DFT results

wurtzite cadmium monosulfide [P6_3mc, no. 186] / PBEsol / cell volume per atom: 24.6 Å^3/atom; vs measured: volume 25.12 Å³/atom (diffraction)
wurtzite carborundum, ε_biax = +3% in the (0001) plane / GFN1-xTB (tight binding) / cell volume per atom: 11.9 Å^3/atom; vs measured: unstrained SiC (P63mc): volume 10.34 Å³/atom (diffraction)
W3Ta [P4/mmm, no. 123] / PBEsol / cell volume per atom: 16.1 Å^3/atom
Cd2SrSi2 [P-3m1, no. 164] / PBEsol / cell volume per atom: 24.4 Å^3/atom
ZrPtGe [F-43m], at 12 GPa / PBEsol / cell volume per atom: 18.0 Å^3/atom; vs measured: ZrPtGe (Pnma) at ambient pressure: volume 16.91 Å³/atom (295 K, diffraction)
TiTaCu2 [P-6m2] / EAM (force field) / cell volume per atom: 14.7 Å^3/atom
PtMg [P213] / PET-OMAD-S (machine-learned potential) / cell volume per atom: 15.9 Å^3/atom
In2AlP2As [I-4m2] / PET-OMAD-S (machine-learned potential) / cell volume per atom: 24.5 Å^3/atom